{"formula": "orthorhombic Ti₃HfSi₄", "sg": "Pmmm", "case": "at 7.5 GPa", "xc": "r2SCAN meta-GGA", "mean density of states in a window of roughly ±0.2 eV centred on E_F [states/eV per atom]": 0.454}
{"formula": "monoclinic Hf₂In₂O₇", "sg": "C2/m", "xc": "MACE-MPA-0+D3(BJ) (machine-learned potential)", "volume per atom [Å3/atom]": 15.3}
{"formula": "cubic Rh₄PdNiS₈", "sg": "F-43m", "case": "+1.2% biaxial strain in the (001) plane", "xc": "DFT (PBE)", "mean density of states in a window of roughly ±0.4 eV centred on E_F [states/eV per atom]": 0.632, "E_strained − E_unstrained [meV/atom]": 2.208, "mean in-plane normal stress in the tension-positive convention [GPa]": 1.468}
{"formula": "trigonal Zr₄Ge₃Sn", "sg": "P3m1", "case": "+1.2% biaxial strain in the (0001) plane", "xc": "DFT (PBE)", "mean density of states in a window of roughly ±0.2 eV centred on E_F [states/eV per atom]": 0.662}
{"formula": "trigonal VWZrC₃", "sg": "P3m1", "xc": "PET-OMAD-S (machine-learned potential)", "C44 [GPa]": 205.5}
{"formula": "CsCl-type HgMn", "xc": "DFT (PBEsol)", "remark": "not the ground state; doubtful", "Hill-averaged shear modulus G_H [GPa]": 20.90, "VRH Young's modulus [GPa]": 58.32, "C11 [GPa]": 96.09, "Hill-averaged Poisson ratio": 0.395}
{"formula": "rhombohedral NbLi₇O₆", "sg": "R3", "case": "+2% biaxial strain in the (10-10) plane", "xc": "DFT (PBEsol)", "unit-cell edge length c [angstrom]": 14.82, "density ρ [g/cc]": 3.002, "mean distance to the closest neighbouring atom [angstrom]": 1.928, "distance from oxygen to the closest atom in its first coordination shell [angstrom]": 1.869, "distance from oxygen to the furthest atom in its first coordination sphere [angstrom]": 2.115, "out-of-plane strain normal to (10-10) [%]": -1.471}
{"formula": "rhombohedral ZnMgO₂", "sg": "R-3m", "xc": "rigid-ion Morse (force field)", "total energy with respect to the Pc structure [meV/atom]": -94.73}
{"formula": "C54 TiSi2", "sg": "Fddd", "case": "at 4.5 GPa", "expt.": "TiSi2 (Fddd): a = 4.8, b = 8.268, c = 8.552 Å (diffraction, on the paper's own axes); TiSi2 (orthorhombic, Fddd) at ambient pressure: density 3.9 g/cm³", "xc": "r2SCAN meta-GGA", "lattice parameter along the a axis [angstrom]": 4.737, "lattice constant b [angstrom]": 8.143, "unit-cell edge length c [angstrom]": 8.456, "density ρ [g/cc]": 4.238, "mean distance to the closest neighbouring atom [angstrom]": 2.508, "distance from silicon to the closest atom in its first coordination shell [angstrom]": 2.500}
{"formula": "wurtzite CdTe", "sg": "P63mc", "case": "+2% biaxial strain in the (11-20) plane", "expt.": "CdTe (wurtzite, P63mc): band gap 1.53 eV (nanostructure, micro-photoluminescence)", "xc": "revPBE+SOC", "theoretical E_g^dir [eV]": 0.446}
{"formula": "B1 silicon carbide", "xc": "r2SCAN meta-GGA", "mean density of states in a window of roughly ±0.2 eV centred on E_F [states/eV per atom]": 0.141}
{"formula": "monoclinic Fe₂Tl₂O₃", "sg": "P2₁/c", "xc": "PBE+U", "magnetic moment per atom [μB per atom]": 0.00}
{"formula": "Bi2Te3", "sg": "Pnma", "expt.": "Bi2Te3 (R-3m): volume 33.95 Å³/atom (diffraction)", "xc": "PET-OMAD-S+D3(BJ) (machine-learned potential)", "volume per atom [Å3/atom]": 30.8}
{"formula": "Pb4Sb2S5Te2", "sg": "R-3m", "case": "-1.6% uniaxial strain along [1-100]", "xc": "r²SCAN+rVV10", "orientationally averaged effective hole mass (harmonic average) [m₀]": 0.135, "E_strained − E_unstrained [meV/atom]": 1.489, "applied uniaxial stress (σ > 0 for tension) [GPa]": -1.051}
{"formula": "orthorhombic strontium hafnate", "sg": "Pnma", "expt.": "SrHfO3 (Pnma): band gap 6.1 eV (film, spectroscopic ellipsometry)", "xc": "HSE06@PBE", "theoretical E_g^dir [eV]": 6.071}
{"formula": "tetragonal PbSnNi₂La", "sg": "I4mm", "xc": "r2SCAN meta-GGA", "mean density of states in a window of roughly ±0.2 eV centred on E_F [states/eV per atom]": 0.753}